As measured, unstrained RuO2 (P42/mnm) has a volume of 10.45 Å³/atom (diffraction). Within HSE06 hybrid DFT, rutile RuO2 (-1.5% biaxial strain in the (110) plane) is found to have a cell volume per atom of 10 A^3/atom.
Experimentally, Ni3Sb (Pmmn) has a volume of 13.02 Å³/atom (diffraction). Ni3Sb (I4/mmm) was studied in DFT-LDA, where its cell volume per atom equals 12 A^3/atom.
Measurements on unstrained CdS (F-43m) find a volume of 24.81 Å³/atom (diffraction). Within r2SCAN meta-GGA, CdS (R3m) (+1.5% biaxial strain in the (0001) plane) is found to have a cell volume per atom of 26 A^3/atom.
LaZnGa2 (P4/mmm) was studied in WC, where its cell volume per atom equals 21 A^3/atom.
CsNa2RhCl6 (R-3) (at 2 GPa) was studied in r2SCAN meta-GGA, where its cell volume per atom equals 27 A^3/atom.
As measured, MgMoO4 (C2/m) has a volume of 13.23 Å³/atom (293 K, diffraction). Within HISS, MgMoO4 (C2/c) is found to have a cell volume per atom of 11 A^3/atom.
In the lab, SiS2 (Ibam) shows a volume of 24.65 Å³/atom (diffraction). orthorhombic SiS2 was studied in PET-OMAD-S+D3(BJ) (machine-learned potential), where its cell volume per atom equals 22 A^3/atom.
Sr2CoO2Cl2 (I4/mmm) was studied in DFT (PBEsol), where its cell volume per atom equals 17 A^3/atom.
Ag2Bi2SeSF4 (Amm2) was studied in HSE06 hybrid DFT, where its cell volume per atom equals 21 A^3/atom.
Within vdW-DF-C09, Sc3Pt2Mg (P4/mmm) is found to have a cell volume per atom of 19 A^3/atom.
As measured, CsO3Cl (R3m) has a volume of 19.67 Å³/atom (298 K, diffraction). Within DFT (PBEsol), CsO3Cl (P21/m) is found to have a cell volume per atom of 22 A^3/atom.
Within Stillinger-Weber (force field), ordered Cd0.2Hg0.8Se (I-4) is found to have a cell volume per atom of 28 A^3/atom.
Within DFT (PBEsol), ordered Cd0.5Hg0.5S (R3m) is found to have a cell volume per atom of 25 A^3/atom.
Within r2SCAN meta-GGA, Ca2RhZn3 (R-3m) is found to have a cell volume per atom of 19 A^3/atom.
Within optB88-vdW, SrAu2Al3 (P6/mmm) is found to have a cell volume per atom of 20 A^3/atom.
Within TM, ordered GaP0.4As0.6 (I-4m2) is found to have a cell volume per atom of 21 A^3/atom.
As measured, unstrained Bi3S3O2 (I4/mmm) has a volume of 20.31 Å³/atom (diffraction). Bi3S3O2 (I4/mmm) (+3% uniaxial strain along [100]) was studied in rVV10, where its cell volume per atom equals 22 A^3/atom.
Within HSE06 hybrid DFT, MgFeO4 (Pnc2) is found to have a cell volume per atom of 10 A^3/atom.
Experimentally, KLaTe2 (R-3m) has a volume of 38.36 Å³/atom (diffraction). Within optB88-vdW, KLaTe2 (R-3m) is found to have a cell volume per atom of 38 A^3/atom.
BaBO3 (P1) was studied in DFT (PBEsol), where its cell volume per atom equals 15 A^3/atom.
In the lab, Ni3Sn (Fm-3m) shows a volume of 13.37 Å³/atom (diffraction). Ni3Sn (I4/mmm) was studied in DFT-LDA, where its cell volume per atom equals 12 A^3/atom.
Experiment gives unstrained InNbO4 (P2/c) a volume of 11.96 Å³/atom (diffraction). Within DFT (PBEsol), InNbO4 (Pnc2) (+1.2% biaxial strain in the (001) plane) is found to have a cell volume per atom of 12 A^3/atom.
PtPd2Cd (Cmmm) was studied in DFT (PBEsol), where its cell volume per atom equals 16 A^3/atom.
Within DFT (PBEsol), TaNi2Si2 (I4/mmm) is found to have a cell volume per atom of 13 A^3/atom.
Within HSE06+D3(BJ), Hf2TiTe6 (P-3m1) is found to have a cell volume per atom of 27 A^3/atom.
pyrite-type SiN2 (-2% uniaxial strain along [111]) was studied in GFN1-xTB (tight binding), where its cell volume per atom equals 8 A^3/atom.
RbK2I3 (P-3m1) was studied in DFT (PBEsol), where its cell volume per atom equals 45 A^3/atom.
Within DFT (PBEsol), Na2SnO3 (C2/c) is found to have a cell volume per atom of 15 A^3/atom.
Sr2BiCl2 (I4/mmm) was studied in r2SCAN meta-GGA, where its cell volume per atom equals 33 A^3/atom.
Within r2SCAN meta-GGA, ordered Si0.5Ge0.5 (P3m1) is found to have a cell volume per atom of 21 A^3/atom.
Within DFT (PBEsol), ordered ZnS0.4Se0.2Te0.4 (Cm) (-2% biaxial strain in the (001) plane) is found to have a cell volume per atom of 23 A^3/atom.
Sc3Al2GaN6 (P3m1) was studied in r2SCAN meta-GGA, where its cell volume per atom equals 13 A^3/atom.